Computed values

formula & symmetry & system & theory & remark & result & measured \\
\hline
GaAlN$_2$ & P3m1 & -2.4% biaxial strain parallel to (10$\bar{1}$0) & DFT-HSE06 & - & calculated smallest direct gap 4.412 eV & - \\
Ba$_3$SSe$_2$ & P$\bar{3}$m1 & - & DFT-r2SCAN & - & θ$_D$^el 226.7 K & - \\
Pb$_2$GeSiTe$_8$ & C2/m & - & DFT-r2SCAN & - & avg. 1NN shell distance (Te site) 3.001 Å & - \\
HfZr$_3$N$_4$ & Pmmm & - & DFT-HSE06 & doubtful: it includes the strain energy of another functional's geometry & formation energy from the elements -1.83 eV per atom & - \\
ZnSiS$_3$ & R$\bar{3}$ & - & optPBE-vdW & - & lowest zone-center optical phonon frequency (negative if imaginary) 66.36 cm^-1 & - \\
PtRh$_2$Cu & Cmmm & - & DFT-PBEsol & - & density of states N(E) averaged over approximately E$_F$ ± 0.2 eV 1.522 states/eV per atom; ⟨v$_F$⟩ 3.064 10⁵ m/s; Voigt–Reuss–Hill shear modulus 106.5 GPa; VRH-averaged elastic modulus E 280.8 GPa; VRH Poisson's ratio 0.319; longitudinal acoustic velocity (polycrystalline average) 5.295 km s⁻¹ & - \\
Mg$_2$ZnS$_3$ & P$\bar{3}$m1 & cell parameters taken from Mg$_2$ZnSe$_3$ & DFT-HSE06 & - & calculated band gap 2.39 eV & - \\
Ca2Ga3Al & Cm & - & MACE-MPA-0 (machine-learned potential) & - & Voigt–Reuss–Hill shear modulus 33.46 GPa; VRH-averaged elastic modulus E 80.70 GPa; VRH Poisson's ratio 0.206; longitudinal acoustic velocity (polycrystalline average) 4.754 km s⁻¹; transverse elastic wave velocity in the polycrystal 2.893 km s⁻¹; θ$_D$^el 340.1 K & - \\
Cr$_2$Ni$_5$Pt & I4/mmm & - & DFT-PBEsol & - & formation energy from the elements -0.04 eV per atom & - \\
La$_3$Zn$_2$Ge & P4/mmm & - & DFT-r2SCAN & - & density of states N(E) averaged over approximately E$_F$ ± 0.2 eV 0.979 states/eV per atom; ħω_p (directional average) 3.629 eV; basal-plane Drude plasma energy ħω_p 3.998 eV; c-axis unscreened plasma energy 2.747 eV; product of resistivity and electron mean free path, averaged over directions 14.67 10⁻¹⁶ Ω m²; in-plane ρλ product 11.96 10⁻¹⁶ Ω m² & - \\
RaSrSe$_2$ & R$\bar{3}$m & - & PET-MAD-S 1.6 (machine-learned potential) & without LO-TO splitting & highest optical phonon frequency at Γ 149 cm^-1 & - \\
B19 TiAu & - & -2% biaxial strain parallel to (100) & DFT-r2SCAN & - & V/N 16.4 Å³ per atom & unstrained TiAu (Pm-3m): volume = 17.23 Å³/atom (diffraction) \\
TaZn & P4/mmm & - & WC & - & density of states N(E) averaged over approximately E$_F$ ± 0.2 eV 0.389 states/eV per atom; ⟨v$_F$⟩ 6.884 10⁵ m/s; ħω_p (directional average) 5.966 eV; basal-plane Drude plasma energy ħω_p 6.807 eV; product of resistivity and electron mean free path, averaged over directions 10.30 10⁻¹⁶ Ω m²; in-plane ρλ product 8.100 10⁻¹⁶ Ω m² & - \\
WRu & Cmmm & - & DFT-r2SCAN & - & calculated band gap 0.00 eV & WRu (phase not stated): band gap = 0 eV (a metal, no gap) \\
SnPbZn$_2$SeTe$_3$ & Pm & - & DFT (LDA) & - & Voigt–Reuss–Hill shear modulus 17.68 GPa; VRH-averaged elastic modulus E 46.52 GPa; VRH Poisson's ratio 0.316; longitudinal acoustic velocity (polycrystalline average) 3.173 km s⁻¹; transverse elastic wave velocity in the polycrystal 1.646 km s⁻¹ & - \\
tetragonal Cl1 Lu1 O4 Sb2 & P4/mmm & +2.4% biaxial strain in the (100) plane & r2SCAN+D3(BJ) & - & strain energy E$_s$ 6.933 meV/atom; mean in-plane stress σ$_∥$ (positive = tensile) 2.981 GPa & - \\
Ru$_2$PdSi$_2$ & P4/mbm & - & DFT-PBEsol & - & elastic stiffness c33 399.2 GPa; elastic stiffness c44 108.4 GPa; VRH Poisson's ratio 0.355; longitudinal acoustic velocity (polycrystalline average) 6.160 km s⁻¹; transverse elastic wave velocity in the polycrystal 2.923 km s⁻¹; θ$_D$^el 414.7 K & - \\
InGaTe & P3m1 & under uniaxial strain of -1% in the [0001] direction & PET-OMAD-S (machine-learned potential) & - & strain energy E$_s$ 0.080 meV/atom; uniaxial stress (tension positive) -0.134 GPa & - \\
AgCuAu$_{2}$Ba$_{4}$As$_{4}$ & Imm2 & - & DFT-r2SCAN & - & density of states N(E) averaged over approximately E$_F$ ± 0.4 eV 0.087 states/eV per atom; frequency of the highest optical mode at Γ in the computed cell 185.1 cm^-1; mixing energy relative to Ba$_2$AuCuAs$_2$ and Ba$_2$AuAgAs$_2$ in the P$\bar{6}$m2 structure -3.081 meV/atom & - \\
HfWSe$_2$Te$_2$ & P3m1 & cell parameters taken from VWSe$_2$Te$_2$ & MS-PBEl & - & density of states N(E) averaged over approximately E$_F$ ± 0.2 eV 0.382 states/eV per atom & - \\
Cd3Mg3S4Se2 & P3m1 & - & DFT-PBEsol & without LO-TO splitting & highest optical phonon frequency at Γ 375 cm^-1 & - \\
NbReMo2Se8 & Pmm2 & +3% biaxial strain in the (010) plane & r2SCAN+rVV10 & - & V/N 21.7 Å³ per atom & - \\
TaMoCo$_4$ & F$\bar{4}$3m & - & DFT-PBEsol & without LO-TO splitting & highest optical phonon frequency at Γ 397 cm^-1 & - \\
LaYCN$_2$O$_2$ & P3m1 & pressurized to 5 GPa & DFT-HSE06 & - & calculated smallest direct gap 5.224 eV & - \\